Computed values

Calculations on VTaNbC3 (P4mm, #99) with hybrid DFT (HSE06) yield a calculated band gap of 0.00 eV. With DFT (r2SCAN), we obtain for lanthanum oxytelluride (I4/mmm, #139) (+2.25% strain along the [110] axis, no transverse cell relaxation) a strain energy of 4.844 meV atom⁻¹ and a uniaxial stress (tension positive) of 3.189 GPa. Calculations on BaAg2Sn2 (I4/mmm) (-1.5% biaxial strain in the (100) plane) with DFT-PBEsol yield a unit-cell parameter c of 11.20 angstrom, a D_calc of 7.691 g/cm^3, a mean nearest-neighbour (NN) spacing of 2.924 angstrom, a d_min(Sn–first shell) of 2.745 angstrom, a distance from Sn to its farthest first-shell neighbor of 2.828 angstrom and an out-of-plane strain normal to (100) of 1.051 %. In experiments on unstrained BaAg2Sn2 (I4/mmm), a = 4.81, c = 11.35 Å (diffraction). In experiments on unstrained BaAg2Sn2 (ThCr2Si2 type, I4/mmm), the density is 7.47 g/cm³ (X-ray density, X-ray diffraction). With hybrid DFT (HSE06), we obtain for AlIn3NP2As (Pm, #6) (remark: doubtful: it includes the strain energy of another functional's geometry) a mixing enthalpy with respect to Pm Al4NP2As and Pm In4NP2As of 69.56 meV atom⁻¹. With MACE-MPA-0 (machine-learned potential), we obtain for Ba2MgCdAu4Zn2 (C222) a Voigt–Reuss–Hill shear modulus of 16.44 GPa, a Young's modulus E in the Hill approximation of 44.22 GPa, a maximum zone-centre vibrational frequency of the computational cell of 215.0 cm^-1, a mixing enthalpy with respect to I-4m2 BaMgAu2Zn and I-4m2 BaCdAu2Zn of -3.490 meV atom⁻¹, a ν (Hill average) of 0.345 and a polycrystalline longitudinal elastic wave velocity vl of 2.796 km s⁻¹. With SevenNet-0 (machine-learned potential), we obtain for Y3AlAs4 (R3m) a ΔHf of -0.82 eV per atom. With MACE-MPA-0 (machine-learned potential), we obtain for Ba3SrZnAu (Pmm2, #25) a mean atomic volume of 43.7 Å^3/atom. With PET-OMat-S (machine-learned potential), we obtain for BaTl2Se4 (Cccm, #66) a min. optical phonon freq. at Γ (imag. as negative) of 25.15 cm^-1.